Computed values

[HISS] MgBiO3 (space group R-3, no. 148), under biaxial strain of +1% in the (10-10) plane: calculated min. direct gap = 3.057 eV, strain energy = 2.310 meV/atom, mean biaxial stress (tension positive) = 2.787 GPa
[HSE06] Mg8SeSTe6 (space group Pm, no. 6), [010] axis strained uniaxially by +2%: cell volume per atom = 31.3 A^3/atom
[r2SCAN] YLaPdCu (space group F-43m): formation energy per atom = -0.48 eV per atom
[PET-MAD-S 1.6 (machine-learned potential)] AgAlSe2 (space group Pmn21): highest Γ-point phonon frequency of the simulation cell = 436.4 cm^-1
[LDA] AuAlSe2 (space group P42/m): formation energy per atom = -0.46 eV per atom
[HSE06] GaNbO4 (space group F-43m): cell volume per atom = 24.8 A^3/atom [measured: GaNbO4 (C2): volume = 12.59 Å³/atom (diffraction)]
[r2SCAN] HfZrZnIn (space group I4/mmm), at 15 GPa: ΔV/V0 = -10.55 %
[PBEsol] MgSnZn2Te4 (space group I-4, no. 82): elastic modulus C44 = -4.89 GPa
[r2SCAN] In2GaAl3P6 (space group C222): lowest Γ-point phonon frequency excluding acoustic modes (imaginary reported as negative) = 78.82 cm^-1, Tr(κL)/3 at 300 K = 29.57 W/m·K, isotropic average of the lattice thermal conductivity tensor at 300 K in the absence of isotopic disorder = 29.77 W/m·K
[HSE06] ordered Hg0.4Zn0.6S (space group R3m, no. 160): calculated min. direct gap = 1.320 eV
[CHGNet 0.3.0 (machine-learned potential)] cubic Pt3Al (remark: without LO-TO splitting): top zone-centre optical mode = 194 cm^-1
[PET-OMAD-S (machine-learned potential)] Mo2CuAl (space group I4/mmm, no. 139) (remark: doubtful: the cell is unstable against strain in DFT): elastic modulus C11 = 228.1 GPa, elastic modulus C12 = 289.5 GPa, elastic modulus C13 = 115.1 GPa, elastic modulus C33 = 293.5 GPa, elastic modulus C44 = 108.6 GPa
[PET-OMAD-S (machine-learned potential)] Pb5SSe2Te2 (space group R3m, no. 160): elastic modulus C44 = 41.28 GPa, Poisson's ratio (Voigt–Reuss–Hill average) = 0.296, polycrystalline longitudinal elastic wave velocity vl = 3.009 km s⁻¹, vt (polycrystal) = 1.619 km s⁻¹, Debye temperature from elastic constants = 173.6 K
[HSE12+SOC] In4NP3 (space group Amm2): cell volume per atom = 22.7 A^3/atom
[r2SCAN] Sc2Hf2O7 (space group C2/m, no. 12), constrained to the In2Hf2O7 lattice: calculated min. direct gap = 4.960 eV
[PBEsol] BSiSbN4 (space group R3, no. 146): formation energy per atom = -0.37 eV per atom